Crystal  Space group  System  Method  Remark  Result  measured
Mo2Cu3  P4/nmm  -  SCAN  doubtful: it includes the strain energy of another functional's geometry  formation energy per atom 0.20 eV/atom  -
cubic intermetallic CoPt7  Fm-3m  -  PBEsol  -  spin polarization around the Fermi energy -33.44 %; GH 90.04 GPa; Young's modulus (Voigt–Reuss–Hill average) 243.8 GPa; elastic tensor component C11 369.1 GPa; elastic tensor component C12 232.6 GPa; elastic tensor component C44 108.4 GPa  -
monoclinic CuHg2GaSe4 (copper mercury gallium selenide)  C2  -  r2SCAN  -  average volume per atom 25.4 Å^3/atom  -
InI3 (indium iodide)  -  sheet  r2SCAN  -  IP 6.69 eV  -
tetragonal Cu2HgSnTe4 (copper mercury tin telluride)  I-4  -  HSE12s  -  calculated energy gap 0.39 eV  -
monoclinic GaBiTa2O8 (gallium bismuth tantalum oxide)  Cm  -  HSE06+BSE  -  binding energy of the first direct exciton 0.481 eV; index of refraction n at a wavelength of 589 nm accounting for electron-hole attraction 2.386  -
PdTe2Br6  P-1  -  r2SCANh  -  calculated minimum vertical band gap 2.215 eV  -
orthorhombic Zn4SnTe5 (zinc tin telluride)  Imm2  -  PBEsol  doubtful  hole effective mass (harmonic mean over directions) 0.462 mₑ  -
hexagonal intermetallic Sr2NiAg  P63/mmc  -  HSE06  -  formation energy per atom -0.05 eV/atom  -
cinnabar-type HgSe  -  -  r2SCAN+D3(BJ)  -  CBM effective mass 0.60 mₑ  HgSe (zinc blende, F-43m): electron mass = 0.03 m_e
hexagonal FeGe  P6/mmm  -  PBEsol  -  magnetic moment 0.64 μ_B/atom  FeGe (cubic B20, P213): saturation moment per atom = 0.5 μB
VPt7Ge2  I4/mmm  -  r2SCAN  doubtful  formation energy per atom -0.48 eV/atom  -
monoclinic As2 O9 S2  P21/c  at 1.5 GPa  r2SCAN+D3(BJ)  -  calculated energy gap 4.92 eV  -
monoclinic NiWO4  -  +2% biaxial strain in the (010) plane, other dimensions held  PBEsol  -  max. atomic spin moment ms 1.528 μ_B; median optical transition energy E_med 3.748 eV; E_strain 9.422 meV atom⁻¹; average in-plane normal stress (+ tensile, − compressive) 7.392 GPa  unstrained NiWO4 (P2/c): ordered moment = 2.25 μB (single crystal, for Ni, single-crystal neutron diffraction)
hexagonal Br1 N3 O3 Os1  P63mc  -  r2SCAN+D3(BJ)  -  average volume per atom 18.7 Å^3/atom  -
tetragonal Cr4N3 (chromium nitride)  I4/mmm  -  r2SCAN  -  N(E) within ~0.2 eV of EF 0.612 states/eV per atom; spin polarization around the Fermi energy 39.53 %; max. atomic spin moment ms 3.003 μ_B  -
cubic MgS2 (magnesium sulfide)  Pa-3  -  PET-OMat-S (machine-learned potential)  -  average volume per atom 19.3 Å^3/atom  -
monoclinic Ba1 Mn1 O8 Sb2  C2/m  spins parallel  HSE06  -  magnetic moment 0.25 μ_B/atom  -
tetragonal Cl1 Cs1 O4  P42/nmc  -  PBEsol  -  a-axis length 5.533 Å; unit-cell edge length c 7.726 Å; theoretical density 3.262 g/cm³; mean NN distance 1.757 Å  Cl1 Cs1 O4 (phase not stated): density = 3.327 g/cm³ (277 K, orthorhombic)
PrAgAl3  I4mm  -  PBEsol+U  doubtful: the cell isn't fully relaxed  N(E) within ~0.2 eV of EF 1.876 states/eV per atom; spin polarization around the Fermi energy 86.67 %; max. atomic spin moment ms 1.813 μ_B  -
tetragonal Au1 Cs5 O2 Te1  P4/mmm  +0.75% uniaxial strain along [001]  r2SCAN  doubtful  hole effective mass (harmonic mean over directions) 1.904 mₑ  -
monoclinic BaSrO4 (barium strontium oxide)  C2/m  -  evGW@r2SCAN  -  E_onset (α = 10 μm⁻¹) 7.247 eV; reflectivity R(λ = 589 nm) 7.335 %; RI at 589 nm 1.743; optical extinction coefficient at a wavelength of 589 nm 0.000; RI at 193 nm 1.953; optical extinction coefficient at a wavelength of 193 nm 0.000  -
monoclinic Pd2NiSi4 (palladium nickel silicide)  C2/m  -1.6% uniaxial strain along [100]  PBEsol  doubtful: it relaxed to a cell whose proportions differ from the given one's by over 8%  N(E) within ~0.2 eV of EF 0.334 states/eV per atom; E_strain 0.948 meV atom⁻¹; tension-positive uniaxial stress -1.520 GPa  -
orthorhombic C1 O2  Pbcn  at 0.5 GPa  PET-MAD-S 1.6+D3(BJ) (machine-learned potential)  -  average volume per atom 13.8 Å^3/atom  C1 O2 (Pa-3) at ambient pressure: volume = 14.82 Å³/atom (150 K, diffraction)